DD-RSH-CAM gives AuTaO₃ in R3̄c (on the lattice of AgTaO3) a theoretical energy band gap of 2.65 eV.
PBEsol predicts that Nb₅Mn in Cmmm has an atomic volume of 16.3 A^3/atom.
PBEsol gives ScIr₂In in P4/mmm an atomic volume of 16.2 A^3/atom.
r2SCAN predicts that manganese monoselenide in Cmc2₁ has a total magnetic moment per atom of 0.00 μB/atom.
HSE06 predicts that RuIrGa₂ in P4/mmm (remark: doubtful) has an average electron speed at the Fermi level of 11.22 10⁵ m/s.
SevenNet-l3i5+D3(BJ) (machine-learned potential) gives K₂FeGeTe₄ in I4̄2m (+0.5% uniaxial strain along [001]) an atomic volume of 30.7 A^3/atom.
HSE06 predicts that KBrF₂ in C2/m has a Γ-point frequency of the computational cell's topmost phonon branch of 478.2 cm^-1.
PET-MAD-S 1.6 (machine-learned potential) gives fluorite CdF2 in Fm-3m (-0.75% uniaxial strain along [111]) an average κL at room temperature of 4.678 W/m·K, a lattice contribution to the thermal conductivity normal to the c axis at room temperature of 4.515 W/m·K, a c-axis lattice thermal conductivity at room temperature of 5.005 W/m·K and a directionally averaged lattice thermal conductivity at room temperature without isotope scattering of 4.694 W/m·K. Experiment gives unstrained CdF2 (Fm-3m) a thermal conductivity of 4.4 W/(m K) (300 K, steady-state longitudinal heat flow).
PBEsol predicts that HfNbCGa in P63mc has an electron-phonon resistivity at 300 K of 21.5 μΩ·cm.
HISS+SOC gives TaZrVN3 in P3 a theoretical energy band gap of 0.00 eV.
rVV10 predicts that Bi2GeSb2Te7 in P-3m1 (remark: without LO-TO splitting) has a top zone-centre optical mode of 155 cm^-1.
r2SCAN+rVV10 gives barium hypomanganate in R3̄m a formation enthalpy of -2.63 eV atom⁻¹.
PET-OMAD-S (machine-learned potential) gives InGa₅BSb₇ in R3m (remark: without LO-TO splitting) a top zone-centre optical mode of 527 cm^-1.
r2SCAN predicts that dinickel germanide in P6̄2m has a density of states within about 0.2 eV of the Fermi energy of 0.310 states/eV per atom.
SevenNet-l3i5 (machine-learned potential) predicts that CdAl₄As₄S in R3m has an atomic volume of 24.0 A^3/atom.
rev-vdW-DF2 gives HfNbCSn in P6̄m2 a density of states within about 0.2 eV of the Fermi energy of 0.584 states/eV per atom.
RS-DDH predicts that Na2Li2CaP2 in R-3m (-1.6% uniaxial strain along [1-100]) has a theoretical smallest direct gap of 2.141 eV.
HLE16 gives Cs₂AgAs in Cmcm a one-third of the trace of the high-frequency dielectric tensor of 5.187 and a static refractive index n(0) averaged over directions of 2.277.
PBEsol predicts that Sn2Si3 in R-3m (remark: without LO-TO splitting) has a top zone-centre optical mode of 467 cm^-1.
HSE06 gives strontium monoaluminate in Pnma (at 10 GPa) a theoretical smallest direct gap of 6.324 eV. In experiments on SrAl2O4 (P21) at ambient pressure, the optical gap is 6.5 eV (onset of fundamental absorption in VUV spectra).
PBEsol gives hexagonal Laves phase Be₂Mo an atomic volume of 10.2 A^3/atom.
PET-OMAD-S (machine-learned potential) predicts that HgZn₄SSe₄ in R3m (remark: without LO-TO splitting) has a top zone-centre optical mode of 314 cm^-1.
PBEsol gives PtPd₂Al in P4/mmm (on the lattice of PtPd2In) a lowest zone-centre optic mode frequency (negative when imaginary) of 81.33 cm^-1.
HSE06 predicts that VIr2Ni2 in C2/m (remark: without LO-TO splitting) has a top zone-centre optical mode of 240 cm^-1.